Calculated properties

Ba₂AuP (Fm3̄m, cubic) ((111) plane strained biaxially by +0.75%) was studied in HISS+SOC, where its theoretical band gap equals 1.09 eV.

Ti2TaAl5 (Pmmm) was studied in SCAN, where its theoretical band gap equals 0.00 eV.

PdNi₂Al (P4/mmm, tetragonal) (uniaxial ε_[001] = -1.5%, ε_⊥ = 0) was studied in DFT (LDA), where its theoretical band gap equals 0.00 eV.

Within HISS, MgCaZn₃O₅ (Imm2, orthorhombic) is found to have a theoretical band gap of 3.98 eV.

InSbSeTe₂ (C2/m, monoclinic) was studied in M05-2X (remark: doubtful), where its theoretical band gap equals 2.16 eV.

Pb₃Bi₂Se₆ (R3̄m, rhombohedral) was studied in rev-vdW-DF2, where its theoretical band gap equals 0.36 eV.

As measured, unstrained BeO (wurtzite, P63mc) has a band gap of 10.6 eV. wurtzite beryllium monoxide (P6₃mc, hexagonal) (+2% [11̄00] uniaxial strain) was studied in DFT-HSE06, where its theoretical band gap equals 9.41 eV.

Within rMGGAC, LiBaAs (P6₃/mmc, hexagonal) is found to have a theoretical band gap of 1.61 eV.

Within DFT-HSE06, ordered SnSSe₀.₅Te₀.₅ (P3m1, trigonal) (same cell size and shape as Ti₂S₂SeTe) is found to have a theoretical band gap of 0.00 eV.

Within DFT-r2SCAN, ordered InAs₀.₂₅P₀.₂₅Sb₀.₅ (I4̄, tetragonal) (-1% [001] uniaxial strain) is found to have a theoretical band gap of 0.18 eV.

Ba₂GaO₃Cl (P4/nmm, tetragonal) (same cell size and shape as Ba₂ScO₃Cl) was studied in DD-RSH-CAM, where its theoretical band gap equals 4.37 eV.

Within HSE06+D3(BJ), ordered In₀.₅Ga₀.₅Se (R3m, rhombohedral) is found to have a theoretical band gap of 1.32 eV.

CsRbGeF₄Br₂ (I4̄m2, tetragonal) was studied in r²SCAN+SOC, where its theoretical band gap equals 4.29 eV.

Zn₄NiAu (P4/mmm, tetragonal) (same cell size and shape as Pt₄NiAu) was studied in PBEsol+DMFT, where its theoretical band gap equals 0.00 eV.

Y4P3Se (I4/mmm) was studied in HSE12s, where its theoretical band gap equals 0.00 eV.

Within DFT-r2SCAN, YSc₂InN (P4/mmm, tetragonal) (+1.5% [110] uniaxial strain) is found to have a theoretical band gap of 0.00 eV.

Within DFT-r2SCAN, ordered Mg₀.₅Zn₀.₅Se₀.₅Te₀.₅ (R3m, rhombohedral) is found to have a theoretical band gap of 2.17 eV.

BaRh2In (R-3m) was studied in PBEsol+DMFT, where its theoretical band gap equals 0.00 eV.

La₂Al₃C (Imm2, orthorhombic) was studied in optB88-vdW, where its theoretical band gap equals 0.00 eV.

V₃GaO₈ (Cm, monoclinic) was studied in DFT (LDA), where its theoretical band gap equals 0.00 eV.

SrSn₅Te₆ (C2/m, monoclinic) was studied in M06-SX, where its theoretical band gap equals 0.79 eV.

Within DFT-HSE06, ordered In₁.₅Al₀.₅NSb (Pm, monoclinic) is found to have a theoretical band gap of 0.00 eV.

Within BEEF-vdW, TiPt₃S₆Te₂ (P3m1, trigonal) is found to have a theoretical band gap of 0.00 eV.

Within HISS, AlLaNi2As2 (P-3m1) is found to have a theoretical band gap of 0.00 eV.